* GeRuSe (Pmn21): DD-RSH-CAM with spin-orbit coupling calculated E_gap 0.8 eV
* orthorhombic zinc silicon nitride: hybrid DFT (HSE06) E_form -0.9 eV atom⁻¹
* rhombohedral beryllium nitride (R3m, no. 160), temperature: 300, bands: hse06, carriers: electrons, doping: 19: AMSET without the carriers' screening of phonons (r2SCAN's bands fitted to HSE06's, with spin-orbit coupling) electron mobility at room temperature (AMSET) 569 cm² V⁻¹ s⁻¹, AMSET electron mobility along the second-best axis at room temperature 540 cm² V⁻¹ s⁻¹, POP share of the total electron scattering rate at room temperature (pure crystal) 59 %, electron POP scattering rate at room temperature (undoped crystal) 5.5 per ps, μe (n = 10¹⁹ cm⁻³, 300 K, AMSET) 210 cm² V⁻¹ s⁻¹, electrical conductivity at an electron concentration of 10¹⁹ cm⁻³ and 300 K (AMSET) 336 S/cm
* orthorhombic Al3BC (Pnma, no. 62): DFT (r2SCAN) volume 12 Å3/atom
* monoclinic In7Ir9S24 (C2/m, no. 12), temperature: 300: Boltzmann equation in r2SCAN+rVV10 direction-averaged lattice thermal conductivity κL at room temperature from dispersion-corrected r2SCAN 8.7 W m-1 K-1, lattice thermal conductivity along the least conductive direction at room temperature (BTE, r2SCAN) 6.87 W m-1 K-1, lattice thermal conductivity anisotropy ratio κ_max/κ_min at room temperature (BTE, r2SCAN) 1.42, mean phonon Γ/ω at room temperature (r2SCAN BTE) 0.67 %, relative coherence contribution to the lattice thermal conductivity at room temperature (BTE, r2SCAN) 2.81 %
* monoclinic CuTiMoO6 (C2, no. 5): DFT (r2SCAN) net spin moment 0.0 Bohr magnetons per atom
* YIr3B (Pm-3m): r2SCAN+rVV10 net spin moment 0.0 Bohr magnetons per atom
* CaMg2Se3 (P-3m1): r2SCAN+rVV10 bulk modulus K 63 GPa
* rhombohedral NiFeO3 (R-3, no. 148): DFT (r2SCAN) volume 9 Å3/atom
* TiSn2O4 (P42/mbc): hybrid DFT (HSE06) calculated E_gap 2.0 eV [observed: band gap = 1.5 eV (powder, surface photovoltage spectroscopy)]
* orthorhombic BeGa2O4 (Pnma, no. 62), (100) slab: DFT (r2SCAN) specific surface energy 1.6 J/m2
* Cr2TiV2O10 (P-1): r2SCAN+U net spin moment 0.2 Bohr magnetons per atom
* PdIn (Pm-3m): r2SCAN+rVV10 net spin moment 0.0 Bohr magnetons per atom
* monoclinic BiSb3O6 (P2_1, no. 4): hybrid DFT (HSE06) calculated minimum direct band gap 2.91 eV
* tetragonal Fe2Rh (I4/mmm, no. 139), (102) slab: DFT (r2SCAN) workfunction 4.4 eV
* MnP-type IrSi (Pnma): DFT (r2SCAN) crystallographic density Dx 12.95 g/cm3, E_compound − E_competing phases -28 meV atom⁻¹, crystal binding energy relative to isolated atoms 6.63 eV atom⁻¹, density of states at the Fermi level 0.348 per eV per atom [observed: density = 13.065 g/cm³ (X-ray)]